| Formula | Space group | System | Method | Result | observed |
|---|---|---|---|---|---|
| cristobalite-type BPO4 | - | - | GLLB-SC | calculated minimum direct band gap 11.65 eV | - |
| anatase-type SnO2 | - | -1% uniaxial strain along [110] | GGA-PBEsol | volume per atom 13.8 Å³ per atom | unstrained SnO2 (P42/mnm): volume = 11.92 Å³/atom (diffraction) |
| Co2NiAl | Pmmm | - | PET-OMat-S (machine-learned potential) | bulk modulus B0 169 GPa | - |
| MoSe2 | - | 2D form, on the lattice of MoS2 | GGA-PBEsol | VBM depth below vacuum 5.20 eV | - |